alpha-LiGaO2 [R-3m] was studied in DFT (PBEsol), where its static dielectric constant κ equals 15.9. In experiments on LiGaO2 (Pna21), the static permittivity is 8.5 (for longitudinal-wave transducer element).
Within PET-OMat-S (machine-learned potential), Al₂AsP [R3m] is found to have a G_VRH of 42.81 GPa, a Hill Young's modulus EH of 107.6 GPa, a C11 of 138.5 GPa, a C12 of 45.23 GPa, a C13 of 37.12 GPa and a C33 of 147.7 GPa.
c-hafnium dioxide was studied in GW (G0W0@PBE), where its computed smallest direct gap equals 5.430 eV. In experiments on HfO2 (monoclinic, P21/c), the smallest direct gap is 5.61 eV (powder, 300 K, diffuse reflectance).
InAl₅As₆ [P3m1] was studied in GW (G0W0@PBE), where its computed bandgap energy equals 1.49 eV.
Mo [Fm-3m] was studied in DFT (PBE), where its volume equals 16.0 Å³ per atom. Measurements on Mo (Im-3m) find a volume of 15.58 Å³/atom (diffraction).
tetradymite-type Sb₂SeTe₂ (+2% biaxial strain in the (0001) plane, other dimensions held) was studied in HSE06 hybrid DFT (remark: doubtful: the step to a band edge, which was taken from another method's bands, may not hold here), where its computed bandgap energy equals 0.00 eV. Measurements on unstrained Sb2SeTe2 (R-3m) find a band gap of 0.34 eV (296 K, optical transmission).
NaAgSc2Te2Se2 [P4/mmm] was studied in PBE+rVV10L, where its density of states within about 0.2 eV of the Fermi energy equals 0.263 states/eV per atom.
monoclinic InGaO₃ [C2/m] (+3% biaxial strain in the (001) plane) was studied in HSE06@PBE, where its computed bandgap energy equals 2.89 eV. Measurements on unstrained InGaO3 (β-Ga2O3 type, C2/m) find a band gap of 3.3 eV (approximate).
Ga₃AlP₄ [Amm2] (at 1.5 GPa) was studied in SevenNet-l3i5 (machine-learned potential), where its volume equals 20.4 Å³ per atom.
MgHgH₃F [Amm2] was studied in DFT (PBE), where its volume equals 12.6 Å³ per atom.
W₂GeSiO₈ [Cmm2] was studied in DFT (PBE), where its density of states within about 0.4 eV of the Fermi energy equals 0.315 states/eV per atom.
Within DFT (PBE), tetragonal scheelite BiVO4 [I41/a] (started as C2/c) is found to have a min. optical phonon freq. at Γ (imag. as negative) of 56.78 1/cm.
lithium chloride (LiCl) [P6₃mc] (-1.6% biaxial strain in the (0001) plane) was studied in GW (G0W0@LDA), where its computed bandgap energy equals 8.97 eV. Measurements on unstrained LiCl (Fm-3m) find a band gap of 9.4 eV.
Within CHGNet 0.3.0 (machine-learned potential), CoAuAl [Pm] (at 2.5 GPa) is found to have a volume of 14.3 Å³ per atom.
PbSnSeTe [P4/mmm] was studied in DFT (PBEsol), where its computed bandgap energy equals 0.00 eV.
BeCdNCl [P3m1] (at 20 GPa) was studied in WC, where its computed bandgap energy equals 0.68 eV.
Within DFT (PBE), GaAlBAs₃ [P3m1] is found to have a volume of 20.4 Å³ per atom.
ZrWMo4N6 [P3m1] (-3% uniaxial strain along [1-100]) was studied in r2SCAN meta-GGA, where its a-axis lattice constant equals 2.827 Å, its lattice parameter c equals 17.36 Å, its theoretical density equals 10.07 g/cm³, its mean nearest-neighbour distance equals 2.162 Å, its min. N–1NN distance equals 2.135 Å and its d_max from N to its first coordination shell equals 2.299 Å.
MgAgP [Pnma] (+1.5% biaxial strain in the (001) plane) was studied in CHGNet 0.3.0+D3(BJ) (machine-learned potential), where its volume equals 17.2 Å³ per atom.
Sn₃Ge₂C [P3m1] (-1.2% biaxial strain in the (0001) plane) was studied in rev-vdW-DF2, where its volume equals 22.9 Å³ per atom.
Sn3ZnO4 [Fmm2] was studied in PBE+D3(BJ), where its volume equals 17.1 Å³ per atom.
Within PBE+D3(BJ), calcium chloride (CaCl₂) [R3̄m] is found to have an electron band mass of 0.93 mₑ.
Ge₅Si [Imm2] (-3% uniaxial strain along [100]) was studied in GFN1-xTB (tight binding), where its min. optical phonon freq. at Γ (imag. as negative) equals 63.53 1/cm.
Within PBEsol+D3(BJ), matlockite-type BaFI [P4/nmm] (+0.8% uniaxial strain along [100]) is found to have an electron band mass of 0.45 mₑ.
Within HSE06@PBE, Mg₃ZnO₄ [Pmmm] (-1% uniaxial strain along [100]) is found to have a computed smallest direct gap of 5.432 eV.
Within PET-OMat-S (machine-learned potential), VWN₂ [Pmm2] (-2.4% uniaxial strain along [001], other dimensions held) is found to have an elastic strain energy of 11.39 meV per atom and a longitudinal stress in uniaxial tension (+) or compression (−) of -16.38 GPa.
Within SevenNet-l3i5 (machine-learned potential), argutite (germanium oxide) (+1.6% uniaxial strain along [100]) (remark: without LO-TO splitting) is found to have a highest optical phonon frequency at Γ of 785 1/cm. Experiment gives unstrained GeO2 (rutile-type, P42/mnm) a highest zone-centre phonon of 873 cm⁻¹ (300 K, micro-Raman spectroscopy).
Sr₂ZrHfO₆ [Amm2] was studied in SevenNet-0+D3(BJ) (machine-learned potential) (remark: without LO-TO splitting), where its highest optical phonon frequency at Γ equals 785 1/cm.
Within HSE06+SOC, rhombohedral germanium monoselenide is found to have a computed smallest direct gap of 0.715 eV. Experimentally, GeSe (Pnma) has a smallest direct gap of 1.15 eV (single crystal, room-temperature absorption).
Zr₅C₃Si₂ [C2/m] (at 3 GPa) was studied in DFT-LDA, where its volume equals 14.7 Å³ per atom.
Within DFT (PBE), zinc(II) sulfide (ZnS) [P3m1] (-1.2% biaxial strain in the (0001) plane) is found to have a (0001) out-of-plane strain of 0.715 %.
Within PET-MAD-S 1.6 (machine-learned potential), Ge₃Sn₂Te₅ [C2/m] is found to have a volume of 29.1 Å³ per atom.